- Ti6VCrMn8 in I4/mmm: SCAN+rVV10 (remark: doubtful: it includes the strain energy of another functional's geometry) E_f -0.12 eV atom⁻¹
- bcc argon: HSEsol (remark: doubtful: it includes the strain energy of another functional's geometry) total energy with respect to the face-centered cubic phase 1.83 meV/atom
- C4H7I2NS2 in Cc, +1.6% uniaxial strain along [010]: DFT-r2SCAN cell parameter a 16.25 Å, lattice constant b 6.085 Å, density 2.512 g/cm³, mean NN distance 1.410 Å, shortest bond length from N to its first coordination sphere 1.321 Å, longest N bond length in the first coordination shell 1.463 Å [experiment: C4H7I2NS2 (Cc): a = 16.121, b = 5.95, c = 13.105 Å (293 K, X-ray diffraction, on the paper's own axes)]
- Rb3CsAg2Bi2 in Pm: DSH computed E_g (direct) 1.596 eV
- Ti5In4 in I4/mmm, +4.5% [100]/[001] shear strain: PET-OMat-S (machine-learned potential) total energy per atom referenced to zero strain 4.827 meV/atom, shearing stress 2.502 GPa
- AuCuFe2O4 in P-6m2: DFT-PBEsol (remark: doubtful: it relaxed to a cell whose proportions differ from the given one's by over 8%) net magnetic moment μ 0.26 μB per atom
- Pb7SnSe8 in Fm-3m, +0.5% biaxial strain in the (001) plane: DFT-PBEsol computed band gap E_g 0.00 eV
- NbW2Mo4 in C2/m, +0.8% uniaxial strain along [001]: DFT-r2SCAN longest Mo bond length in the first coordination shell 2.796 Å, avg. transverse strain ε_T -0.251 %
- MgV2O5 in Cmcm: B1WC largest atomic spin magnetic moment 1.012 Bohr magnetons
- Sr3Zn4Si2 in C2/m, pressurized to 3 GPa: OFR2 density of electronic states g(E) within roughly 0.2 eV on either side of the Fermi level 0.426 states/eV per atom
- Ni5GaP in P4/mmm: DFT (LDA) V/N 10.9 Å³/atom
- Zr4RuSi4 in C2/m: DFT-r2SCAN V/N 17.2 Å³/atom
- PbS in Cmcm: r2SCAN+rVV10 (remark: doubtful) absorption index k at 589 nm 0.665
- Mg2AgGaSeS3 in Cm: DFT-PBEsol incompressibility 61 GPa
- AgGa4AlSe8 in P-42m, lattice parameters set to AgIn4AlSe8 values: DFT-PBEsol G_Hill 17.62 GPa, Young's modulus (Voigt–Reuss–Hill average) 40.78 GPa, C11 41.48 GPa, C12 12.76 GPa, C13 11.44 GPa
- Ti4BC in Imma: SevenNet-l3i5 (machine-learned potential) V/N 14.2 Å³/atom